Simulation summary

- Cd2SeS (C2/m): rVV10 theoretical bandgap 0.00 eV
- Cd2Mg2KP3 (R-3m): HISS theoretical bandgap 1.69 eV
- AgBaI2Br (C2): WC (remark: doubtful: it relaxed to a cell whose proportions differ from the given one's by over 8%) theoretical bandgap 2.59 eV
- Zn3NaKO4 (Cm): DD-RSH-CAM theoretical bandgap 4.60 eV
- Bi2Sn2Te5 (P-3m1): HSE06 theoretical bandgap 0.73 eV
- InAl3AsBi3 (Amm2): HISS+SOC (remark: doubtful: the gap is so narrow that the bands may be crossed or inverted) theoretical bandgap 0.12 eV
- GaBAs2 (R3m), -0.5% biaxial strain in the (10-10) plane: GLLB-SC theoretical bandgap 0.58 eV
- stibnite Sb2S3 (Pnma), +1% uniaxial strain along [001]: r2SCAN+rVV10 theoretical bandgap 1.49 eV; vs experiment: unstrained Sb2S3 (Pnma): band gap 1.62 eV
- CuAlSe2 (R3m): HSE06+D3(BJ) (remark: doubtful) theoretical bandgap 0.27 eV; vs experiment: CuAlSe2 (I-42d): band gap 2.67 eV (295 K)
- Ru4WTa (Cmmm): HSE06 theoretical bandgap 0.00 eV
- TaW3Mo2 (Cmm2): r2SCAN+SOC theoretical bandgap 0.00 eV
- HgBaAsH (P4/nmm), -1.5% biaxial strain in the (001) plane: HSE03 theoretical bandgap 0.00 eV